[DFT (r2SCAN)] Cu4Ge4Ta5 [P-1, triclinic], N(i)^{×}, periodic cell with 26 atoms: density of states N(E) averaged over approximately E_F ± 0.4 eV = 0.323 states/eV per atom
[DFT (PBEsol)] MgS(100) surface [P4_2/mnm, tetragonal], 10.2 Å slab: ionization potential = 6.7 eV
[r2SCAN+SOC] Al6AuBa [P4/mmm, tetragonal]: density of states N(E) averaged over approximately E_F ± 0.4 eV = 0.238 states/eV per atom
[r2SCAN+D3(BJ)] Ga2In6Sr [P4/mmm, tetragonal], In(Sr)^{×}, 36-atom host supercell, chemical potentials taken from the elemental phases (remark: doubtful: it includes the strain energy of another functional's geometry): formation energy E_f = 2.5 eV
[mBEEF] B2O6U [C2, monoclinic]: computed energy gap = 2.6 eV
[DFT (r2SCAN)] AuHfPt2, (110)-oriented film, thickness ≈ 12 Å, Ag substituted for the outermost Au: WF = 4.6 eV
[GAM] ordered Cd2Si0.5Ge0.5Se4 [Amm2, orthorhombic] (remark: doubtful: it includes the strain energy of another functional's geometry): heat of formation = -0.4 eV per atom
[SOGGA] AgCa3Pd3Sr [Pmm2, orthorhombic] (remark: doubtful: it includes the strain energy of another functional's geometry): heat of formation = -0.4 eV per atom
[GW (G₀W₀@r2SCAN)] hexagonal LaBr3 [P63/m]: computed widest band gap in the vicinity of the Fermi level = 6.133 eV, computed energy of the lowest unoccupied state relative to the highest occupied state = 6.133 eV; vs experimental value: band gap 5.9 eV
[hybrid DFT (HSE06)] Fe2GaNi inverse Heusler alloy(110) surface, 4.0 Å slab: total magnetic moment per atom = 1.7 μ_B/atom
[hybrid DFT (HSE06)] In5Pt [Fmmm, orthorhombic], Zn(In) (site 2 of 3), 1 in every 20 substituted: energy of substitution = 0.2 eV
[DFT (PBEsol)] Co3Pt4Cu [P4/mmm]: density of states N(E) averaged over approximately E_F ± 0.2 eV = 0.966 states/eV per atom, spin polarization near the Fermi level = -55.90 %, G_H = 111.2 GPa, modulus of elasticity (Hill average) = 289.7 GPa, elastic stiffness c11 = 444.7 GPa, elastic stiffness c12 = 118.4 GPa
[hybrid DFT (HSE06)] wurtzite AsB [P6_3mc, hexagonal]: cell length a = 3.357 Å, unit-cell edge length c = 5.556 Å, density ρ = 5.251 g/cc, ⟨d_NN⟩ = 2.060 Å, average distance between As and its 4 nearest neighbours = 2.065 Å; vs experimental value: AsB (F-43m): density 5.22 g/cm³
[MACE-MPA-0 (machine-learned potential)] Al3Ga2InN7Sc [Cm, monoclinic]: volume per atom = 12 A^3/atom
[PET-OMAD-S (machine-learned potential)] In3NiRh2Y3 [P31m, trigonal], Sc(Y), 1 in every 9 substituted: energy of substitution = 0.2 eV
[PET-OMat-S (machine-learned potential)] Be2CuGaTe4 [I-42m, tetragonal], Se(Te), 1 in every 16 substituted: energy of substitution = -0.4 eV
[DFT (r2SCAN)] Ba3Bi2Na3P(10-10) surface [P-62m, hexagonal], 21.7 Å slab: electron affinity = 2.3 eV
[hybrid DFT (HSE06)] NiAuSn2 [Pmmn], (010) surface, 9.0 Å film: density of states N(E) averaged over approximately E_F ± 0.2 eV = 0.369 states/eV per atom
[DFT (r2SCAN)] GaAl6Sb7 [R3m], neutral Sb vacancy (site 7 of 7), 42-atom cell: mean radial shift ⟨Δr⟩ of the defect's first neighbours (negative if inward) = -0.341 Å, maximum atomic displacement in the host lattice = 0.648 Å
[hybrid DFT (HSE06)] Si3Y5 [P6_3/mcm, hexagonal], Sn(Si), 1 in every 12 substituted: energy of substitution = 0.0 eV
[BLYP] RhGa4 [P-421c], (110) surface, 10.5 Å film: density of states N(E) averaged over approximately E_F ± 0.2 eV = 0.308 states/eV per atom
[DFT (LDA)] K2PRb [Fm-3m, cubic] (remark: doubtful): harmonic mean of the directional hole effective masses = 0.979 m0
[r2SCAN+SOC] AuCaZn2(010) surface [Cmcm, orthorhombic], 9.9 Å slab (remark: doubtful): density of states N(E) averaged over approximately E_F ± 0.2 eV = 0.521 states/eV per atom
[DFT (PBEsol)] N5Ta3 [Cmcm, orthorhombic], Sn(Ta) (site 2 of 2), x_Sn = 16.7%: computed widest band gap in the vicinity of the Fermi level = 1.429 eV, computed energy of the lowest unoccupied state relative to the highest occupied state = 0.000 eV